{"compound": "GeZn2O3", "space_group": "Cm", "system": "on the lattice of CdZn2O3", "method": "DFT (PBEsol)", "remark": "doubtful", "direction-averaged hole mass mh (harmonic mean) [m_e]": 2.194}
{"compound": "yttrium scandium gallium nitride (YScGaN3)", "space_group": "Cm, no. 8", "system": "+1.5% biaxial strain in the (001) plane", "method": "DFT (PBEsol)", "unit-cell edge length a [Å]": 14.39, "unit-cell edge length b [Å]": 3.273, "c-axis length [Å]": 6.347, "D_calc [g cm⁻³]": 5.635, "mean nearest-neighbour distance [Å]": 2.161, "shortest N nearest-neighbour distance [Å]": 2.021}
{"compound": "L12 TiZn3", "space_group": "Pm-3m", "method": "DFT (PBEsol)", "volume [Å^3/atom]": 14.3, "lab value": "volume 15.20 Å³/atom (diffraction)"}
{"compound": "Ga4TeSe3", "space_group": "P3m1", "system": "-2.25% uniaxial strain along [1-100]", "method": "PBE+D3(BJ)", "mean ε_trans [%]": 0.544}
{"compound": "CrTeO6", "space_group": "P4mm, no. 99", "method": "DFT (PBEsol)", "volume [Å^3/atom]": 12.9}
{"compound": "SnZnSe2", "space_group": "P-6m2", "method": "rev-vdW-DF2", "theoretical Eg^dir [eV]": 0.933}
{"compound": "AlBN2", "space_group": "R3m, no. 160", "system": "-0.5% biaxial strain in the (0001) plane", "method": "PBE0@PBE", "theoretical band gap [eV]": 5.08}
{"compound": "Hf5Se6Te4", "space_group": "P3m1, no. 156", "method": "HSE06 hybrid DFT", "theoretical band gap [eV]": 0.00}
{"compound": "scandium indium gallium nitride (ScIn2GaN4)", "space_group": "P3m1, no. 156", "method": "DFT (PBE)", "unit-cell edge length a [Å]": 3.477, "c-axis length [Å]": 11.20, "D_calc [g cm⁻³]": 5.671, "mean nearest-neighbour distance [Å]": 2.076, "shortest N nearest-neighbour distance [Å]": 1.955, "distance from nitrogen to the furthest atom in its first coordination sphere [Å]": 2.209}
{"compound": "Sr3ZrTi2O9", "space_group": "P4/mmm", "system": "+2.4% biaxial strain in the (001) plane", "method": "rigid-ion Morse (force field)", "volume [Å^3/atom]": 13.4}
{"compound": "magnesium zinc oxide (MgZnO2)", "space_group": "P3m1, no. 156", "system": "at 5 GPa", "method": "DFT (PBE)", "volume [Å^3/atom]": 11.8}
{"compound": "3R-molybdenum diselenide", "space_group": "R3m, no. 160", "system": "-2% biaxial strain in the (0001) plane", "method": "PBE+D3(BJ)", "remark": "without LO-TO splitting", "highest phonon wavenumber at q = 0 (without LO–TO splitting) [cm^-1]": 351, "lab value": "MoSe2 (bilayer, P63/mmc): highest zone-centre phonon 354 cm⁻¹ (few layers, 2 layers, 4 K, near-resonant Raman)"}